Calculated properties

With DFT-PBE, we obtain for ordered Cd0.5Zn0.5O in P-4m2 (-1.5% uniaxial strain parallel to [100]) a volume of 14 Å³/atom.

Calculations on ordered CdS0.75Se0.25 in P3m1 (at a pressure of 4 GPa) with Stillinger-Weber (force field) yield a volume of 24 Å³/atom.

Calculations on the yttrium scandium indium nitride YSc2InN4 in P2/m ((001) plane strained biaxially by +0.75%) with MACE-MPA-0 (machine-learned potential) yield a volume of 13 Å³/atom.

Calculations on the Au-Ag compound AuAg in Pm-3m with EAM (force field) yield a volume of 17 Å³/atom.

With DFT-PBE, we obtain for the Ag-Hg compound Ag2Hg in P63/mmc a volume of 20 Å³/atom.

With DFT-PBEsol, we obtain for the Fe-Ir-Pt-Ni compound FeIr3PtNi3 in P-4m2 a volume of 13 Å³/atom.

With GFN1-xTB (tight binding), we obtain for lead monoselenide in Cmcm (remark: doubtful: it relaxed to a cell whose proportions differ from the given one's by over 8%) a volume of 26 Å³/atom. When PbSe (Fm-3m) is measured, the volume is 28.71 Å³/atom (diffraction).

Calculations on D022 niobium trialuminide in I4/mmm (at a pressure of 6 GPa) with DFT-PBEsol yield a volume of 15 Å³/atom.

With PBE+D3(BJ), we obtain for the hafnium zirconium tantalum selenide HfZr2TaSe8 in C2/m a volume of 23 Å³/atom.

With GFN1-xTB (tight binding), we obtain for ordered Ga0.5Al0.5P in P3m1 a volume of 22 Å³/atom.

Calculations on TiWO5 in Pm with DFT-r2SCAN yield a volume of 13 Å³/atom.

With DFT-PBEsol, we obtain for Ge3SiSn2 in Imm2 ((001) plane strained biaxially by -1%) a volume of 26 Å³/atom.

Calculations on the tungsten molybdenum nitride WMo2N3 in P63/mmc with DFT-PBE yield a volume of 10 Å³/atom.

Calculations on the Ti-W-Al compound TiWAl in P-6m2 (at a pressure of 7.5 GPa) with DFT-PBE yield a volume of 15 Å³/atom.

With DFT (LDA), we obtain for the Ta-Ni-Al compound Ta4NiAl11 in C222 ((001) plane strained biaxially by +1%) a volume of 15 Å³/atom.

With DFT-PBE, we obtain for the lead hafnium zirconium sulfide Pb2HfZrS6 in Pmm2 a volume of 26 Å³/atom.

With DFT-PBE, we obtain for AgLaSTe in P21/c ((010) plane strained biaxially by -1.6%) a volume of 25 Å³/atom.

Calculations on the hafnium platinum silicide HfPtSi in F-43m (+3% uniaxial strain parallel to [001]) with PET-OMAD-S+D3(BJ) (machine-learned potential) yield a volume of 18 Å³/atom. Experiment gives unstrained HfPtSi (Pnma) a volume of 15.91 Å³/atom (diffraction).

With DFT-PBEsol, we obtain for the magnesium zinc oxide Mg2ZnO3 in Immm a volume of 9 Å³/atom.

Calculations on the barium tungsten oxide BaW6O18 in P6mm with PET-MAD-S 1.6 (machine-learned potential) yield a volume of 14 Å³/atom.

With DFT-PBEsol, we obtain for P2Se in I41/amd a volume of 17 Å³/atom.

Calculations on the La-Co-In-Ga compound La2CoIn5Ga5 in I-4m2 with DFT-PBE yield a volume of 24 Å³/atom.

With PBE+U, we obtain for the magnesium silver chromium fluoride MgAgCrF6 in P321 a volume of 13 Å³/atom.

With PET-OMAD-S+D3(BJ) (machine-learned potential), we obtain for GaIn3S2Se2 in P3m1 a volume of 25 Å³/atom.

Calculations on hafnium(IV) sulfide in Fd-3m ((111) plane strained biaxially by +2%) with PET-MAD-S 1.6+D3(BJ) (machine-learned potential) yield a volume of 23 Å³/atom.

With DFT-r2SCAN, we obtain for ordered Sn0.5Ge0.5 in I-4m2 (at a pressure of 4 GPa) a volume of 22 Å³/atom.

Calculations on ordered Al1.5Ga0.5O3 in R-3 (R-3 configuration, 50% heteroatomic pairs) with MACE-MPA-0 (machine-learned potential) yield a volume of 9 Å³/atom.

With DFT-r2SCAN, we obtain for B1 zirconium(III) nitride a volume of 12 Å³/atom. As measured, it has a volume of 11.99 Å³/atom (diffraction).

Calculations on the lead aluminum tin oxide PbAl2SnO6 in R32 with DFT-PBEsol yield a volume of 11 Å³/atom.

With SevenNet-l3i5 (machine-learned potential), we obtain for ThB12 in Fm-3m (at 10 GPa) a volume of 8 Å³/atom.

Calculations on ordered Ga0.5Al0.5Sb in Cm (Cm configuration, 56% heteroatomic pairs) with DFT-PBE yield a volume of 30 Å³/atom.

With DFT-PBEsol, we obtain for cuprite-type argentous oxide a volume of 17 Å³/atom. Experimentally, Ag2O (Pn-3m) has a volume of 17.98 Å³/atom (diffraction).